Calculated properties

Cu2HgSnS2Te2 in C2; DFT-LDA; D(E) averaged from about 0.2 eV below to about 0.2 eV above E<sub>F</sub>: 0.065 states/eV per atom
PdNa2I6 in R-3; MN12-SX; theoretical E<sub>gap</sub>: 1.08 eV
NiMgAs in F-43m, on the lattice of NiZnAs; hybrid DFT (HSE06); net spin moment: 0.00 μB/atom
KPF6 in R-3, +1.8% shear strain between [0001] and [11-20]; GLLB-SC (remark: doubtful: the cell may not be fully relaxed); theoretical minimum direct band gap: 12.99 eV
GaSeBr<sub>7</sub> in Pc, monoclinic, +2% uniaxial strain along [100]; SevenNet-l3i5+D3(BJ) (machine-learned potential); atomic volume: 33.7 Å3/atom; vs experiment: unstrained GaSeBr7 (Pc): volume 33.69 Å³/atom (208 K, diffraction)
antiperovskite Ti<sub>3</sub>InN, -2.4% biaxial strain in the (111) plane; DFT (r2SCAN); a: 4.170 Å; calculated density: 6.253 g/cm3; mean nearest-neighbor separation: 2.246 Å; shortest bond length from Ti to its first coordination sphere: 2.085 Å; maximum distance from Ti to its first-shell neighbors: 2.085 Å; strain perpendicular to the (111) plane: 3.416 %; vs experiment: unstrained Ti3InN (Pm-3m): a = 4.19 Å (powder); unstrained Ti3InN (cubic, Pm-3m): density 6.15 g/cm³ (X-ray density)
MgPtNiIn in F-43m, cubic, -1% uniaxial strain along [111]; PBEsol+SOC; D(E) averaged from about 0.2 eV below to about 0.2 eV above E<sub>F</sub>: 0.514 states/eV per atom; ⟨v<sub>F</sub>⟩: 6.495 10⁵ m/s
BaSrSn<sub>2</sub>Br<sub>12</sub> in R-3m, rhombohedral; DFT (r2SCAN) (remark: doubtful: it includes the strain energy of another functional's geometry); enthalpy of formation: -1.47 eV per atom
TaHf<sub>2</sub>S<sub>2</sub>Se<sub>4</sub> in Cm, monoclinic; rVV10; enthalpy of formation: -1.20 eV per atom
Fe4Pt6CoNi in P4/mmm; DFT (PBEsol); atomic volume: 13.2 Å3/atom
Mn<sub>4</sub>N in Pm-3m, cubic, +0.8% uniaxial strain along [111]; hybrid DFT (HSE06) (remark: doubtful); strain energy: 0.460 meV atom⁻¹; stress along the uniaxial loading direction (positive for tension): 1.268 GPa
Ba<sub>2</sub>AlNbO<sub>6</sub> in Fm-3m, cubic; vdW-DF2; isotropic shear modulus μ (Hill approximation): 85.27 GPa; VRH-averaged elastic modulus E: 214.7 GPa; C11: 214.4 GPa; C12: 115.2 GPa; C44: 122.6 GPa
Ag<sub>3</sub>CuBr<sub>8</sub> in R-3m, rhombohedral, at 1 GPa; DFT (PBEsol); R(589 nm): 29.87 %; optical constant n at 589 nm: 1.225; imaginary refractive index (589 nm): 1.427; optical constant n at 193 nm: 2.316; imaginary refractive index (193 nm): 1.051
TaPt<sub>7</sub> in Fm-3m, cubic, on the lattice of TaIr7; DFT (r2SCAN); mean nearest-neighbor separation: 2.744 Å; average distance from the Pt site to its 12 nearest neighbors: 2.744 Å
KAg<sub>2</sub>TlSe<sub>2</sub> in P-3m1, trigonal; DFT (r2SCAN); CBM effective mass: 0.08 m0
ZrSi<sub>3</sub>S<sub>8</sub> in C2/m, monoclinic; r²SCAN+D3(BJ); calculated density: 3.081 g/cm3; mean nearest-neighbor separation: 2.350 Å
Cu<sub>2</sub>PbSeS<sub>2</sub> in Cc, monoclinic; AM05 (remark: doubtful: it includes the strain energy of another functional's geometry); enthalpy of formation: -0.19 eV per atom
ScSb2O4Cl in P4/mmm; HSE12; theoretical minimum direct band gap: 2.751 eV
NdCuSn3 in I4mm; hybrid DFT (HSE06) (remark: not the ground state); highest spin magnetic moment among all atomic sites: 3.187 μB
GaAl4P5 in I-4m2, on the lattice of GaAl4As5; vdW-DF-C09 (remark: doubtful); CBM effective mass: 0.35 m0
PbGeTe6 in P4/mmm, +2.4% biaxial strain in the (110) plane; TM; D(E) averaged from about 0.2 eV below to about 0.2 eV above E<sub>F</sub>: 0.406 states/eV per atom
AgSe in I4/m; DFT-LDA; D(E) averaged from about 0.2 eV below to about 0.2 eV above E<sub>F</sub>: 0.336 states/eV per atom
Mg<sub>5</sub>HgS<sub>4</sub>Se<sub>2</sub> in P3m1, trigonal, -4.5% biaxial strain in the (11-20) plane; DFT (r2SCAN); theoretical E<sub>gap</sub>: 1.50 eV
Sn<sub>2</sub>S<sub>3</sub> in R-3m, rhombohedral; r²SCAN+rVV10 (remark: doubtful: it relaxed to a cell whose proportions differ from the given one's by over 8%); atomic volume: 25.3 Å3/atom; vs experiment: Sn2S3 (Pnma): volume 23.28 Å³/atom (diffraction)